Computed values

1. anatase titanium dioxide (space group I41/amd), anatase-type starting geometry: PBEsol atomic volume 11.3 Å3/atom [measured: volume = 11.37 Å³/atom (298 K, diffraction)]
2. Fe4S3F5 (space group Cmcm): PBEsol (remark: not the ground state) atomic volume 14.1 Å3/atom
3. HfGeSi (space group F222): r2SCAN+rVV10 atomic volume 16.6 Å3/atom
4. tin (space group P63/mmc), biaxial ε∥ = -0.8%, (11-20) plane: vdW-DF-cx atomic volume 35.6 Å3/atom [measured: unstrained Sn (I41/amd): volume = 27.06 Å³/atom (298 K, diffraction)]